First-principles data

N₅Sc₄Y [I4/m] was studied in PBE (remark: doubtful: the gap is so narrow that the bands may be crossed or inverted), where its calculated smallest valence-to-conduction band gap at the same k-point equals 0.647 eV. WS3 [Pm-3m] (+2.4% biaxial strain in the (111) plane) was studied in r2SCAN (remark: without LO-TO splitting), where its highest phonon wavenumber at q = 0 (without LO–TO splitting) equals 346 1/cm. TaW₄ [C2/m] was studied in PET-OMat-S (machine-learned potential) (remark: without LO-TO splitting), where its highest phonon wavenumber at q = 0 (without LO–TO splitting) equals 201 1/cm. zincblende GeSi was studied in MACE-MPA-0 (machine-learned potential), where its bulk modulus equals 75 GPa. Within r2SCAN, As₂Be₂Mg [P3̄m1] is found to have a theoretical density of 4.021 g/cm³, a mean nearest-neighbor separation of 2.389 Å, a cell length a of 3.779 Å, a unit cell dimension c of 6.415 Å and a mean distance between the arsenic site and the 4 closest atoms of 2.301 Å. In experiments on As2Be2Mg (P-3m1), a = 3.781 Å (Guinier powder X-ray diffraction). Within rev-vdW-DF2, Mo₂SeTe₃ [Imm2] ((010) in-plane biaxial strain of +2%) is found to have an atomic volume of 25 Å^3/atom. Within r²SCAN+D4, 6R-calcium disilicide is found to have a calculated bandgap of 0.0 eV. When it is measured, the band gap is 0 eV (6-layer polytype, metallic, no gap). Within PBEsol, Y2InGaO6 [R3] is found to have a C33 of 212.1 GPa, a C44 of 61.95 GPa and a harmonic average of the effective mass of holes over crystal directions of 1.820 m₀. GeO₄Sn [Cmmm] was studied in SevenNet-l3i5 (machine-learned potential), where its atomic volume equals 11 Å^3/atom. Within PBEsol, Ru2CoNiSi8 [P4mm] (at 12 GPa) is found to have a N(E) within ~0.4 eV of EF of 0.376 states/eV per atom. GeSi3O8 [Immm] (-0.75% biaxial strain in the (001) plane) was studied in rigid-ion Morse (force field), where its atomic volume equals 9 Å^3/atom. Within LDA, gallium(III) nitride is found to have a modulus of rigidity (Hill average) of 109.8 GPa, an E_VRH of 278.1 GPa, a C11 of 355.9 GPa, a C12 of 135.4 GPa and a C13 of 100.4 GPa. In the lab, GaN (P63mc) shows a shear modulus of 121 GPa (wurtzite, single crystal, indentation), a Young's modulus of 320 GPa, a C11 of 390 GPa (single crystal, 300 K), a C12 of 145 GPa (298 K) and a C13 of 106 GPa (single crystal, 300 K). Co₅Ge₃NiSi₃ [Imm2] was studied in r2SCAN, where its N(E) within ~0.4 eV of EF equals 0.429 states/eV per atom, its spin polarization near EF equals -33.79 % and its largest single-site spin moment (m_max) equals 0.983 μ_B. Within PBEsol, Co₉Cu₅ [P3m1] (-2.4% biaxial strain parallel to (0001), zero out-of-plane strain) is found to have a net magnetization of 1.0 μB per atom. C₅GeSi₄ [I4̄] (-1% strain applied along the [110] axis) was studied in PET-MAD-S 1.6+D3(BJ) (machine-learned potential), where its strain energy per atom equals 1.174 meV/atom and its uniaxial stress (tension positive) equals -3.607 GPa. Within LDA (VWN), Al₂NbNi [I4̄m2] is found to have a N(E) within ~0.2 eV of EF of 0.844 states/eV per atom and an average vF of 2.912 10⁵ m/s. Within r2SCAN, C₄Si₃Sn [P4̄3m] is found to have a harmonic average of the effective mass of holes over crystal directions of 0.570 m₀. Within r2SCAN, HfSi₈Ti₂Zr [Amm2] ((001) in-plane biaxial strain of +2%) is found to have a N(E) within ~0.4 eV of EF of 0.266 states/eV per atom, a strain energy per atom of 11.82 meV/atom and an average in-plane stress (tensile positive) of 6.031 GPa. Within PET-OMAD-S (machine-learned potential), hexagonal tungsten mononitride [P6̄m2] ((0001) in-plane biaxial strain of -2.25%) (remark: without LO-TO splitting) is found to have a highest phonon wavenumber at q = 0 (without LO–TO splitting) of 453 1/cm. zincblende cadmium selenide [F4̄3m] was studied in GW (G0W0@PBE), where its calculated bandgap equals 1.3 eV. In the lab, CdSe (F-43m) shows a band gap of 1.7 eV (zincblende, 300 K). β-manganese dioxide ((001) in-plane biaxial strain of -2.4%) was studied in PW91, where its total density of states (TDOS) at EF equals 0.264 states/eV per atom and its largest single-site spin moment (m_max) equals 2.354 μ_B. When unstrained MnO2 (P42/mnm) is measured, the ordered moment is 2.34 μB (for Mn). Within SevenNet-l3i5 (machine-learned potential), LiLaSn2O6 [I-42m] is found to have an atomic volume of 13 Å^3/atom. Within r2SCAN, GeO₄Si [Fmmm] (at p = 4 GPa) is found to have a calculated smallest valence-to-conduction band gap at the same k-point of 5.149 eV. PdNi3Si8 [P4/mmm] was studied in PBE, where its N(E) within ~0.4 eV of EF equals 0.309 states/eV per atom. Within PBEsol, cadmium metastannate [R32] ((112̄0) in-plane biaxial strain of +1.5%) is found to have a calculated smallest valence-to-conduction band gap at the same k-point of 0.392 eV. In the lab, unstrained CdSnO3 (Pnma) shows a band gap of 3.0 eV (powder). copper(I) hydride [P6₃mc] was studied in PBE, where its calculated smallest valence-to-conduction band gap at the same k-point equals 1.541 eV. Within LDA, NbSeTe [R3m] (same cell size and shape as MoSeTe) is found to have a calculated bandgap of 0.0 eV. Within HSE06@PBE, zinc(II) oxide [P6₄22] is found to have a calculated smallest valence-to-conduction band gap at the same k-point of 2.365 eV. Experimentally, ZnO (P63mc) has a band gap of 3.2 eV (bulk). Within optB88-vdW, KLaO₆Zr₂ [P4/mmm] is found to have an electron band mass of 0.60 m₀. Ge₆PbSi₅ [C2] was studied in PBEsol, where its atomic volume equals 23 Å^3/atom. Cu2Cd5 [P63/mmc] (+1.5% uniaxial strain along [0001], other dimensions held) was studied in PBE, where its N(E) within ~0.4 eV of EF equals 0.264 states/eV per atom. Within SevenNet-0 (machine-learned potential), Co₃NiSi₈ [R3̄m] (at p = 7.5 GPa) is found to have an atomic volume of 12 Å^3/atom.